Simulation summary

Q: What does PBEsol give for In3PAsSb [P3m1, #156] (remark: doubtful)?
A: The shear modulus (Hill average) is 21.69 GPa, the Young's modulus (Hill average) is 57.19 GPa, the elastic constant C11 is 82.56 GPa, the elastic constant C12 is 42.39 GPa, the elastic constant C13 is 30.66 GPa and the elastic constant C33 is 100.4 GPa.

Task: estimate the PBEsol result for a (10-10)-oriented 2H-AlN surface (thickness t = 8.1 Å).
Answer: computed smallest direct gap 2.549 eV
Experimentally, bulk AlN (wurtzite, P63mc) has a band gap of 6.1 eV (0 K).

Q: What does PBEsol give for CaMgSi [P-6m2, #187]?
A: The formation energy is -0.26 eV per atom.

Q: What does PBE give for Cd3HgZn2Se6 [P3m1, #156]?
A: The lattice constant a is 4.272 Å and the lattice constant c is 21.16 Å.

Task: estimate the PBEsol result for a neutral H-site vacancy (12-fold site) in Sr2H3I [P-3m1, #164] (24-site supercell) (remark: doubtful: the moment doesn't fit the electron count, so bands are partly filled on this k-mesh).
Answer: net spin moment of the cell 0.852 μB and largest spin moment on one atom 0.020 μB

Task: estimate the PBEsol result for F substituting for O in ilmenite-type LiAsO3 [R-3] (1 in 24).
Answer: lattice constant a 4.887 Å, lattice constant c 14.22 Å, mean distance from the doped site to its 3 nearest neighbours 2.010 Å and change in volume per atom 1.980 %

Q: What does PBE give for LiAlO2 [P4_12_12, #92]?
A: The volume is 10.7 Å³ per atom.
In the lab, it shows a volume of 10.52 Å³/atom (diffraction).

Task: estimate the PBEsol result for B1 MgS.
Answer: computed band gap 2.73 eV